First-principles data

GGA-PBEsol predicts that Mg2LaCu (F-43m, no. 216) has an incompressibility of 51 GPa.
GGA-PBEsol gives W3Ta (Pm-3n, no. 223) an electron-phonon resistivity at 300 K of 40.2 μΩ cm.
MACE-MPA-0 (machine-learned potential) gives Cu2HgGeS2Te2 (C2) (remark: without LO-TO splitting) a top zone-centre optical mode of 279 1/cm.
optB88-vdW gives BaLa2O4 (Fd-3m) a calculated VBM–CBM gap of 3.48 eV.
GGA-PBEsol gives KBa2O6At (R-3, no. 148) an elastic stiffness coefficient c44 of 11.39 GPa.
GGA-PBEsol gives GeZr2TiO8 (Cmm2, no. 35) (remark: without LO-TO splitting) a top zone-centre optical mode of 785 1/cm.
r²SCAN predicts that Ca2Y2AgAuSe2Te4 (Amm2, no. 38) (using the Sr2Y2AgAuSe2Te4 cell parameters) (remark: without LO-TO splitting) has a top zone-centre optical mode of 170 1/cm.
r²SCAN gives Ag3SO4F (P-43m, no. 215) (pressurized to 16 GPa) (remark: without LO-TO splitting) a top zone-centre optical mode of 1133 1/cm.
r2SCAN+D3(BJ)+SOC gives HfRh2Zn (I4/mmm, no. 139) (using the TaRh2Zn cell parameters) a density of states within about 0.2 eV of the Fermi energy of 0.377 states/eV per atom and a Fermi velocity averaged over the Fermi surface of 6.436 10⁵ m/s.
HSE06+BSE predicts that Mg2TiO4 (P-3m1, no. 164) has a binding energy of the lowest Q = 0 exciton of 1.917 eV, an excitation energy of the lowest-lying bright excitonic state of 4.131 eV and a n_BSE(589 nm) of 1.919. Measurements on Mg2TiO4 (cubic, Fd-3m) find a refractive index of 1.959 (at 589 nm).
HSE06 predicts that SrCuSn (P63/mmc, no. 194) has a formation energy of -0.43 eV/atom.
LDA gives ordered Sn0.5Si0.5As (I-42d, no. 122) a density of states within about 0.2 eV of the Fermi energy of 0.126 states/eV per atom.
LDA predicts that Ti2NiPt (P4mm, no. 99) has a calculated VBM–CBM gap of 0.00 eV.
GGA-PBEsol gives rhombohedral beta-CuCNS an average volume per atom of 16.6 Å^3/atom. In the lab, CuCNS (Pbca) shows a volume of 16.53 Å³/atom (diffraction).
HISS gives Ba4Pd3PtTe4 (C2) a calculated VBM–CBM gap of 1.10 eV.
GFN1-xTB (tight binding) gives ordered Ga0.5Al0.5P0.25As0.75 (Fmm2, no. 42) (+0.75% (001) biaxial strain) an average volume per atom of 22.6 Å^3/atom.